First-principles data

Mg6GeSb (space group P4/nmm), (115) surface | r2SCAN+rVV10 | work function: 3.66 eV
GeNS (space group Pbcn) | r2SCAN | net moment: 0.00 μB per atom
gold monosulfide (AuS) (space group P2$_1$/c, No. 14), temperature: 600, bands: hse06, carriers: holes, doping: 19 | r2SCAN's bands fitted to HSE06's (with spin-orbit coupling) | band gap of the bands used, in HSE06 with spin-orbit coupling: 1.33 eV
TlLaO3 (space group Pnma) | HSE06 | calculated least direct gap: 1.93 eV
GaAlSi₂As₂ (space group P3m1, no. 156) | r2SCAN+rVV10 | volume: 21.8 Å³ per atom
Li2MgAg (space group Fm-3m) | r2SCAN | volume: 17.1 Å³ per atom
SrCr$_2$O$_4$ (space group Pnma, No. 62) | HSE06 | largest atomic moment: 2.45 μB | magnetisation: 0.00 T | lead of parallel spins over the best other order: -10 meV per magnetic atom
aluminum vanadate (AlVO$_4$) (space group C2/m, No. 12), temperature: 300 | Boltzmann equation in the hybrid HSE06 | mean lattice thermal conductivity at 300 K by the Boltzmann equation in HSE06: 13.90 W/(m K) | lattice thermal conductivity in HSE06 at 300 K in the worst direction: 9.80 W/(m K) | ratio of the best direction's lattice thermal conductivity to the worst's at 300 K by the Boltzmann equation in HSE06: 1.82 | mean width of the phonons, as a share of their frequency, at 300 K by the Boltzmann equation in HSE06: 1.56 % | share of the lattice thermal conductivity that is tunnelling between modes at 300 K by the Boltzmann equation in HSE06: 4.03 %
trifluorosulfonium tetrafluoroborate ((SF$_3$)(BF$_4$)) (space group Pnma, No. 62), element: S, hole: whole | r2SCAN, with a whole hole | first inflection of the S K edge with a whole hole: 2477.7 eV | first peak of the S K edge with a whole hole: 2478.2 eV | cross-section at the first peak of the S K edge with a whole hole: 1.369 Mb | tallest peak of the S K edge with a whole hole: 2478.2 eV
CuAlSiO$_4$ (space group R3, No. 146), element: O, hole: whole | r2SCAN, with a whole hole | first inflection of the O K edge with a whole hole: 534.5 eV | first peak of the O K edge with a whole hole: 538.6 eV | cross-section at the first peak of the O K edge with a whole hole: 1.287 Mb | tallest peak of the O K edge with a whole hole: 538.6 eV
chalcopyrite silver gallium telluride | r2SCAN+rVV10 with independent particles and HSE06's gap, at long wavelengths | long-wave birefringence by independent particles: 0.004 | long-wave refractive index by independent particles: 3.04 [observed: size of the birefringence 0.017 (at 15000 nm), refractive index 3 (infrared refractive index)]
B₄Co₇Zn (space group Pmm2) | r2SCAN | volume: 9.0 Å³ per atom